First-principles data

formula  symmetry  measured  theory  remark  top zone-centre optical mode [cm^-1]
ZrRuN  No. 129  -  SevenNet-l3i5 (machine-learned potential)  without LO-TO splitting  715
MgGeN2 (magnesium germanium nitride)  No. 122  -  LDA  without LO-TO splitting  754
anti-NiAs-type niobium nitride  -  -  r2SCAN  without LO-TO splitting  665
ScAlGaN3  No. 156  -  PBE  without LO-TO splitting  696
antiperovskite Sr3PbO  Pm-3m  -  PBEsol  doubtful; without LO-TO splitting  243
chalcopyrite AgInSe2  I-42d  highest zone-centre phonon 219 cm⁻¹ (single crystal, polarised far-infrared reflectivity at room temperature)  PBEsol  without LO-TO splitting  203
HgZnSe2  R3m  -  PET-OMAD-S (machine-learned potential)  without LO-TO splitting  208
In5Sn  No. 155  -  PBEsol  without LO-TO splitting  107